First-principles data

Within HSE06+D3(BJ), the neutral S$_{\mathrm{Se}}$ defect (site 5 of 5) in Nb$_{2}$W$_{2}$S$_{3}$Se$_{5}$ (space group Pm, no. 6) (24-atom supercell) is found to have a DOS near E$_{F}$ (about ±0.4 eV) of 0.299 states/eV per atom. Within DFT-HSE06, the neutral V$_{\mathrm{Ir}}$ defect (next to 12 Ir) in Ir$_{3}$Ni (space group P4/mmm, no. 123) (32-atom supercell) is found to have a DOS near E$_{F}$ (about ±0.4 eV) of 0.769 states/eV per atom. The neutral V$_{\mathrm{Te}}$ defect (next to 1 Hf and 2 Ti) in a sheet of Hf$_{2}$TiSe$_{2}$Te$_{4}$ (27-atom supercell) was studied in v2-sregTM, where its DOS near E$_{F}$ (about ±0.4 eV) equals 0.403 states/eV per atom. FeCo$_{3}$Si$_{4}$ (space group R3, no. 146) was studied in DFT-HSE06, where its DOS near E$_{F}$ (about ±0.4 eV) equals 0.121 states/eV per atom, its spin polarization around the Fermi energy equals 97.62 % and its highest spin moment of any atom equals 1.097 μ_B. Within DFT-PBEsol, ordered Mg$_{0.5}$Zn$_{0.5}$La$_{2}$ (space group P4/mmm, no. 123) is found to have a DOS near E$_{F}$ (about ±0.4 eV) of 1.193 states/eV per atom. Within DFT-PBEsol, Nb substituting for Sc in C15 ScIr2 (space group Fd-3m) (1 in 8) (remark: doubtful: the average over energy may be far from the value at the Fermi level itself, and can even change the other way) is found to have a DOS near E$_{F}$ (about ±0.4 eV) of 0.838 states/eV per atom. A neutral Sn interstitial in Mg4Sn3 (space group Immm) (35-atom cell) was studied in TM, where its DOS near E$_{F}$ (about ±0.4 eV) equals 0.384 states/eV per atom. Within optB88-vdW, the neutral Pd$_{\mathrm{Pt}}$ defect (12-fold site) in Pt$_{2}$PdAl (space group Fmmm, no. 69) (32-atom supercell) is found to have a DOS near E$_{F}$ (about ±0.4 eV) of 0.559 states/eV per atom. Within EV93, the neutral C$_{\mathrm{i}}$ defect in Ca$_{2}$Zn$_{3}$Ga$_{4}$Sn (space group P-4m2, no. 115) (30-atom supercell) is found to have a DOS near E$_{F}$ (about ±0.4 eV) of 0.284 states/eV per atom. The Ta$_{\mathrm{Ti}}$ defect in ScTiNi$_{4}$Al$_{2}$ (space group P4/mmm, no. 123) (substitution level 1/4) was studied in r2SCAN+SOC, where its DOS near E$_{F}$ (about ±0.4 eV) equals 0.636 states/eV per atom. A neutral Ga vacancy in YPt4GaAl2 (space group R-3m) (32-atom cell) was studied in DFT-HSE06, where its DOS near E$_{F}$ (about ±0.4 eV) equals 0.284 states/eV per atom. Within DFT-r2SCAN, the neutral H$_{\mathrm{i}}$ defect in Y$_{2}$Co$_{4}$Si$_{3}$P (space group P4mm, no. 99) (40-atom supercell) is found to have a DOS near E$_{F}$ (about ±0.4 eV) of 0.493 states/eV per atom, a total magnetization of the cell of 5.128 μ_B and a highest spin moment of any atom of 0.717 μ_B. Within r2SCAN+rVV10, the neutral Sc$_{\mathrm{i}}$ defect in Sc$_{3}$InO$_{2}$ (space group Pmmn, no. 59) (24-atom supercell) is found to have a DOS near E$_{F}$ (about ±0.4 eV) of 0.543 states/eV per atom. Within HISS, PtBiSe (space group P2$_{1}$3, no. 198) is found to have a DOS near E$_{F}$ (about ±0.4 eV) of 0.348 states/eV per atom. In the lab, BaMn2Bi2 (ThCr2Si2-type, I4/mmm) shows an ordered moment of 3.83 μB (single crystal, for Mn, 4 K, single-crystal neutron diffraction). BaMn$_{2}$Bi$_{2}$ (space group P2$_{1}$/m, no. 11) was studied in DFT-r2SCAN (remark: not the ground state), where its DOS near E$_{F}$ (about ±0.4 eV) equals 0.441 states/eV per atom, its spin polarization around the Fermi energy equals 8.70 %, its shear modulus (VRH average) equals 20.32 GPa, its E$_{Hill}$ equals 51.65 GPa, its highest spin moment of any atom equals 4.386 μ_B and its ν (Hill average) equals 0.271. Within DFT-HSE06, the Ge$_{\mathrm{In}}$ defect in fluorite-type PtIn$_{2}$ (substitution level 1/16) is found to have a DOS near E$_{F}$ (about ±0.4 eV) of 0.364 states/eV per atom.